Computed values

ZnPdScF₇ (P-1, triclinic); DFT (r2SCAN); volume: 12.1 Å³/atom
Al₃CO₂ (P321, trigonal); r2SCAN+rVV10; volume: 10.1 Å³/atom
Fe₂O₃ (P-31c, trigonal); r2SCAN+U; volume: 10.7 Å³/atom; vs experiment: Fe2O3 (R-3c): volume 10.04 Å³/atom (diffraction)
Mo₂Mn₄Ga₃C₃ (Cmcm, orthorhombic), NM calculation; DFT (r2SCAN); volume: 11.3 Å³/atom
Mn₂Au₂O₅ (P-3m1, trigonal); r2SCAN+U; volume: 12.0 Å³/atom
Y₂MgCo₅Ni₄ (R3m, rhombohedral); DFT (PBEsol); volume: 13.4 Å³/atom
SrNbVO₆ (P2₁2₁2₁, orthorhombic); r2SCAN+rVV10; volume: 13.1 Å³/atom
YBO₃ (R-3c, rhombohedral); r2SCAN+rVV10; volume: 11.8 Å³/atom; vs experiment: YBO3 (Cmcm): volume 10.89 Å³/atom (diffraction)
La₃Ni₂B₂N₃ (I4/mmm, tetragonal); DFT (r2SCAN); volume: 14.1 Å³/atom; vs experiment: volume 14.38 Å³/atom (diffraction)
Ir2O3F (R-3m); DFT (r2SCAN); volume: 12.3 Å³/atom
SrY₂Se₄ (P2/m, monoclinic); DFT (r2SCAN); volume: 30.4 Å³/atom
AgAlTi₂O₆ (C2/m, monoclinic); DFT (r2SCAN); volume: 12.5 Å³/atom
Sc₂Co₃Ru (R-3m, rhombohedral), NM calculation; DFT (r2SCAN); volume: 13.8 Å³/atom
Ba₃Sm₂O₆ (R-3c, rhombohedral); r2SCANh; volume: 18.6 Å³/atom
CrTiO4 (I41md); DFT (r2SCAN); volume: 9.9 Å³/atom
PbHfF₆ (Cmme, orthorhombic); DFT (r2SCAN); volume: 14.0 Å³/atom
TiMn₃Al₂Ge₂ (P-4m2, tetragonal); DFT (r2SCAN); volume: 14.5 Å³/atom
β-cristobalite AlPO4 (F-43m); DFT (r2SCAN); volume: 17.5 Å³/atom; vs experiment: AlPO4 (P3221): volume 12.88 Å³/atom (298 K, diffraction)
Fe₃Sb₂ (P-3m1, trigonal); r2SCAN+rVV10; volume: 18.8 Å³/atom
GeSbBr₈ (R-3m, rhombohedral); r2SCAN+rVV10; volume: 35.6 Å³/atom
Mg₃MoN₄ (P-1, triclinic); DFT (r2SCAN); volume: 10.3 Å³/atom
Ruddlesden-Popper Sr₃Fe₂O₆; hybrid DFT (HSE06); volume: 13.8 Å³/atom
CrCoGa (P-3m1); DFT (r2SCAN); volume: 12.5 Å³/atom
Li2IrTeSe5 (P-1); DFT (r2SCAN); volume: 22.0 Å³/atom
TiW8Mn (R-3m); DFT (r2SCAN); volume: 15.6 Å³/atom
CaSc₅V₃ (P6₃/mcm, hexagonal); DFT (r2SCAN); volume: 22.8 Å³/atom
PdNbO₄ (P2₁/c, monoclinic); DFT (r2SCAN); volume: 11.8 Å³/atom
MgMn₃Ni₄ (P4/mmm, tetragonal); DFT (r2SCAN); volume: 12.7 Å³/atom
LiMn₄Pt₃ (Pmmm, orthorhombic); DFT (r2SCAN); volume: 14.4 Å³/atom
CBi₂ (P-3, trigonal); r2SCAN+rVV10; volume: 27.2 Å³/atom
ScFe₄B (P6/mmm, hexagonal); DFT (r2SCAN); volume: 12.3 Å³/atom
NbVO₄F₂ (P3₁, trigonal); r2SCAN+rVV10; volume: 12.5 Å³/atom